PdCo2Ni2Si10 (space group R3m), at 3 GPa / PET-MAD-S 1.6 (machine-learned potential) / volume: 13.1 Å³ per atom
triclinic C14H6Br2O2 (space group P-1) / rVV10 / volume: 11.5 Å³ per atom [experiment: volume 11.91 Å³/atom (100 K, diffraction)]
trigonal sodium fluorotitanate (space group P-31m) / DFT-PBEsol / volume: 13.0 Å³ per atom [experiment: Na2TiF6 (P-3m1): volume 13.93 Å³/atom (diffraction)]
U3Si (space group I4/mcm), +2.4% biaxial strain in the (100) plane / r2SCAN+rVV10 / volume: 19.3 Å³ per atom [experiment: unstrained U3Si (I4/mcm): volume 19.77 Å³/atom (diffraction)]